[r²SCAN] Al7P6Sb [Cm, No. 8]: volume = 21.6 Å^3/atom
[r2SCAN-L] CoPtGeSi3 [R3m]: volume = 14.9 Å^3/atom
[r²SCAN] TiNbMo14 [Cmmm]: volume = 15.8 Å^3/atom
[HSE06] c-hafnium oxide: volume = 10.8 Å^3/atom; vs observed: volume 11.15 Å³/atom (diffraction)
[PBEsol] FeCuS3 [R-3, No. 148]: volume = 14.7 Å^3/atom
[EAM (force field)] Cu6Al [R-3, No. 148]: volume = 13.0 Å^3/atom
[rVV10] Mg3LaZr2 [P4/mmm, No. 123]: volume = 24.6 Å^3/atom
[PBEsol] sodium selenate [Cmcm, No. 63], ε_[010] = +0.75%, uniaxial: volume = 14.0 Å^3/atom; vs observed: unstrained Na2SeO4 (Fddd): volume 13.94 Å³/atom (diffraction)
[MACE-MPA-0 (machine-learned potential)] La2AsTe [P6_3/mmc, No. 194]: volume = 32.2 Å^3/atom
[r²SCAN] AgAuGa2Se4 [Aem2]: volume = 25.0 Å^3/atom
[LDA] rock-salt gallium telluride [Fm-3m, No. 225], P = 4 GPa: volume = 22.8 Å^3/atom; vs observed: GaTe (C2/m) at ambient pressure: volume 29.94 Å³/atom (diffraction)
[vdW-DF2] Pb2CdZnSe4 [Pmmm]: volume = 29.0 Å^3/atom
[PBEsol] CuMgAlSe3 [Cm, No. 8]: volume = 22.8 Å^3/atom
[r²SCAN] CoAl2 [Fm-3m, No. 225]: volume = 14.7 Å^3/atom
[LDA] GaBiTe2 [R-3m, No. 166]: volume = 29.4 Å^3/atom
[HSE06] Y3NbO7 [Cmcm, No. 63], +0.8% isotropic strain within the (001) plane: volume = 13.1 Å^3/atom